DFT results

Crystal, Symmetry, Case, experimental value, Method, Result
TiC, "P-6m2, hexagonal", -, TiC (Fm-3m): density 4.9 g/cm³ (whisker), PBE, theoretical density 4.596 g/cc; average nearest-neighbor distance ⟨dNN⟩ 2.215 angstrom; length of lattice vector a 3.043 angstrom; lattice parameter c 2.698 angstrom; d_min(Ti–any atom) 2.215 angstrom
HfZr3Se8, "P1, triclinic", -, -, r2SCAN, theoretical density 6.336 g/cc; average nearest-neighbor distance ⟨dNN⟩ 2.668 angstrom; length of lattice vector a 6.434 angstrom; unit-cell parameter b 6.669 angstrom; lattice parameter c 6.706 angstrom; first-shell ⟨d⟩ at the Se site 2.748 angstrom
PbSiGe2, "Ima2, orthorhombic", Ima2 order, -, PBEsol, theoretical density 6.077 g/cc; average nearest-neighbor distance ⟨dNN⟩ 2.488 angstrom; length of lattice vector a 8.368 angstrom; unit-cell parameter b 8.426 angstrom; lattice parameter c 11.80 angstrom
Ti2N2O, "Cmc21, orthorhombic", -, -, PBEsol, theoretical density 2.853 g/cc; average nearest-neighbor distance ⟨dNN⟩ 1.843 angstrom; length of lattice vector a 10.03 angstrom; unit-cell parameter b 5.981 angstrom; lattice parameter c 5.427 angstrom; ⟨d⟩ from the Ti site to its 4 NNs 1.879 angstrom
AsScSe2Te, "R3m, rhombohedral", -, -, r2SCAN+D3(BJ), theoretical density 5.418 g/cc; average nearest-neighbor distance ⟨dNN⟩ 2.722 angstrom; length of lattice vector a 3.885 angstrom; lattice parameter c 28.52 angstrom; ⟨d⟩ from the Sc site to its 6 NNs 2.799 angstrom
AgHgN, "P-6m2, hexagonal", -, -, PBEsol, theoretical density 9.690 g/cc; average nearest-neighbor distance ⟨dNN⟩ 2.143 angstrom; length of lattice vector a 3.911 angstrom; lattice parameter c 4.173 angstrom; ⟨d⟩ from the Hg site to its 3 NNs 2.258 angstrom
HfLu, P-6m2, -, -, PBE, theoretical density 11.69 g/cc; average nearest-neighbor distance ⟨dNN⟩ 3.246 angstrom; length of lattice vector a 3.328 angstrom; lattice parameter c 5.233 angstrom; ⟨d⟩ from the Lu site to its 12 NNs 3.287 angstrom
Zn2SnHfO6, "R3, rhombohedral", -, -, PBE, theoretical density 7.371 g/cc; average nearest-neighbor distance ⟨dNN⟩ 2.018 angstrom; length of lattice vector a 5.333 angstrom; lattice parameter c 14.38 angstrom; ⟨d⟩ from the Hf site to its 6 NNs 2.108 angstrom
Cr2AlC MAX phase, "P63/mmc, hexagonal", -, "density 5.21 g/cm³ (ceramic), a = 2.86, c = 12.82 Å (H phase)", PBE, theoretical density 5.350 g/cc; average nearest-neighbor distance ⟨dNN⟩ 2.136 angstrom; length of lattice vector a 2.842 angstrom; lattice parameter c 12.69 angstrom; ⟨d⟩ from the Cr site to its 3 NNs 1.959 angstrom
BaPbZr2O6, "Pmm2, orthorhombic", -, -, PBEsol, theoretical density 7.081 g/cc; average nearest-neighbor distance ⟨dNN⟩ 2.184 angstrom; length of lattice vector a 4.171 angstrom; unit-cell parameter b 8.333 angstrom; lattice parameter c 4.203 angstrom; ⟨d⟩ from the Zr site to its 6 NNs 2.098 angstrom
rock-salt YSe, -, -, a = 5.711 Å, PBEsol, theoretical density 6.072 g/cc; average nearest-neighbor distance ⟨dNN⟩ 2.842 angstrom; length of lattice vector a 5.684 angstrom; ⟨d⟩ from the Se site to its 6 NNs 2.842 angstrom
C15 YIr2, "Fd-3m, cubic", +0.5% biaxial strain in the (001) plane, -, PBEsol, theoretical density 14.88 g/cc; average nearest-neighbor distance ⟨dNN⟩ 2.798 angstrom; minimum first-shell distance around Ir 2.649 angstrom; distance from Ir to its farthest first-shell neighbor 2.662 angstrom; lattice strain perpendicular to the (001) planes -0.525 %
BiCoS3, P4mm, -, -, rev-vdW-DF2, theoretical density 6.107 g/cc; average nearest-neighbor distance ⟨dNN⟩ 2.315 angstrom; length of lattice vector a 4.263 angstrom; lattice parameter c 5.448 angstrom; ⟨d⟩ from the Bi site to its 4 NNs 2.798 angstrom
LaTaO4, "C2/c, monoclinic", -, -, PBE, theoretical density 7.534 g/cc; average nearest-neighbor distance ⟨dNN⟩ 1.992 angstrom; length of lattice vector a 7.303 angstrom; unit-cell parameter b 11.59 angstrom; lattice parameter c 5.197 angstrom; β angle of the conventional unit cell 129.7 °
PbRuO3Te, "Amm2, orthorhombic", -, -, PBEsol, theoretical density 8.037 g/cc; average nearest-neighbor distance ⟨dNN⟩ 2.131 angstrom; length of lattice vector a 3.106 angstrom; unit-cell parameter b 6.453 angstrom; lattice parameter c 9.974 angstrom; ⟨d⟩ from the Te site to its 2 NNs 2.881 angstrom
NbGa3, "I4/mmm, tetragonal", -, a = 3.79 Å (TiAl3 type (DO22)), PBE, theoretical density 7.795 g/cc; average nearest-neighbor distance ⟨dNN⟩ 2.705 angstrom; length of lattice vector a 3.825 angstrom; lattice parameter c 8.795 angstrom; ⟨d⟩ from the Nb site to its 12 NNs 2.844 angstrom
ScPbAsI2, "P-6m2, hexagonal", -, -, rVV10, theoretical density 4.702 g/cc; average nearest-neighbor distance ⟨dNN⟩ 3.015 angstrom; length of lattice vector a 4.437 angstrom; lattice parameter c 12.03 angstrom; ⟨d⟩ from the Sc site to its 3 NNs 2.562 angstrom
KTiZr2O6, "Amm2, orthorhombic", -, -, PBEsol, theoretical density 4.362 g/cc; average nearest-neighbor distance ⟨dNN⟩ 2.064 angstrom; length of lattice vector a 8.193 angstrom; unit-cell parameter b 5.653 angstrom; lattice parameter c 6.007 angstrom; ⟨d⟩ from the Zr site to its 6 NNs 2.094 angstrom
Si3Sb4, P63, -, -, PBEsol, theoretical density 4.311 g/cc; average nearest-neighbor distance ⟨dNN⟩ 2.625 angstrom; length of lattice vector a 10.90 angstrom; lattice parameter c 4.280 angstrom; d_min(Si–any atom) 2.624 angstrom
rutile NbO2, -, -, "density 5.9 g/cm³ (rutile type), a = 4.84 Å (rutile)", PBEsol, theoretical density 5.941 g/cc; average nearest-neighbor distance ⟨dNN⟩ 2.010 angstrom; length of lattice vector a 4.919 angstrom; lattice parameter c 2.886 angstrom; ⟨d⟩ from the Nb site to its 6 NNs 2.042 angstrom
WMo3Ag2Pt2, Pmm2, -, -, PBEsol, theoretical density 14.64 g/cc; average nearest-neighbor distance ⟨dNN⟩ 2.713 angstrom; length of lattice vector a 4.518 angstrom; unit-cell parameter b 5.427 angstrom; lattice parameter c 4.984 angstrom; ⟨d⟩ from the Ag site to its 12 NNs 2.792 angstrom
V3O2F4, "Pmn21, orthorhombic", -, -, PBE, theoretical density 4.137 g/cc; average nearest-neighbor distance ⟨dNN⟩ 1.974 angstrom; length of lattice vector a 9.479 angstrom; unit-cell parameter b 4.689 angstrom; lattice parameter c 4.711 angstrom; ⟨d⟩ from the V site to its 6 NNs 2.045 angstrom
W3Cu, "P2/m, monoclinic", -, -, PBE, theoretical density 16.68 g/cc; average nearest-neighbor distance ⟨dNN⟩ 2.647 angstrom; length of lattice vector a 5.222 angstrom; unit-cell parameter b 4.392 angstrom; lattice parameter c 5.464 angstrom; β angle of the conventional unit cell 102.3 °
Co3NiSi8, Pm-3m, +1.6% uniaxial strain along [001], -, PBE, theoretical density 4.887 g/cc; average nearest-neighbor distance ⟨dNN⟩ 2.329 angstrom; minimum first-shell distance around Co 2.326 angstrom; distance from Co to its farthest first-shell neighbor 2.329 angstrom; mean lateral strain ε_lat -0.642 %
HfSiC2, "P3m1, trigonal", -, -, PBEsol, theoretical density 7.335 g/cc; average nearest-neighbor distance ⟨dNN⟩ 1.972 angstrom; length of lattice vector a 3.300 angstrom; lattice parameter c 22.14 angstrom; ⟨d⟩ from the Hf site to its 4 NNs 2.123 angstrom
SnGeS2, "Pmc21, orthorhombic", -, -, rVV10, theoretical density 4.414 g/cc; average nearest-neighbor distance ⟨dNN⟩ 2.524 angstrom; length of lattice vector a 3.892 angstrom; unit-cell parameter b 4.442 angstrom; lattice parameter c 11.12 angstrom; ⟨d⟩ from the S site to its 3 NNs 2.600 angstrom
NbMoS4, "Pm, monoclinic", -, -, PBE+D3(BJ), theoretical density 4.984 g/cc; average nearest-neighbor distance ⟨dNN⟩ 2.416 angstrom; length of lattice vector a 5.608 angstrom; unit-cell parameter b 3.232 angstrom; lattice parameter c 6.123 angstrom; β angle of the conventional unit cell 107.9 °
Ga2B2N3As, "Pmm2, orthorhombic", -, -, PBE, theoretical density 4.622 g/cc; average nearest-neighbor distance ⟨dNN⟩ 1.773 angstrom; length of lattice vector a 2.704 angstrom; unit-cell parameter b 2.944 angstrom; lattice parameter c 12.55 angstrom; first-shell ⟨d⟩ at the Ga site 1.942 angstrom
WGeSn, "C2/m, monoclinic", -, -, r2SCAN, theoretical density 12.01 g/cc; average nearest-neighbor distance ⟨dNN⟩ 2.736 angstrom; length of lattice vector a 9.322 angstrom; unit-cell parameter b 3.436 angstrom; lattice parameter c 6.987 angstrom; β angle of the conventional unit cell 112.0 °
cubic BaTiO3, -, +1.6% biaxial strain in the (001) plane, "unstrained BaTiO3 (cubic, Pm-3m): density 6.017 g/cm³ (above 393 K)", r2SCAN, theoretical density 5.953 g/cc; average nearest-neighbor distance ⟨dNN⟩ 2.168 angstrom; minimum first-shell distance around Ba 2.832 angstrom; distance from Ba to its farthest first-shell neighbor 2.869 angstrom; lattice strain perpendicular to the (001) planes -1.098 %
Pb2CuO3, "Immm, orthorhombic", -, -, PBEsol, theoretical density 9.847 g/cc; average nearest-neighbor distance ⟨dNN⟩ 2.145 angstrom; length of lattice vector a 3.477 angstrom; unit-cell parameter b 3.944 angstrom; lattice parameter c 12.94 angstrom; ⟨d⟩ from the Pb site to its 7 NNs 2.619 angstrom
NdGa3, "Pm-3m, cubic", -1.6% biaxial strain in the (001) plane, -, PBEsol, theoretical density 7.784 g/cc; average nearest-neighbor distance ⟨dNN⟩ 2.962 angstrom; minimum first-shell distance around Ga 2.962 angstrom; distance from Ga to its farthest first-shell neighbor 3.000 angstrom; lattice strain perpendicular to the (001) planes 0.950 %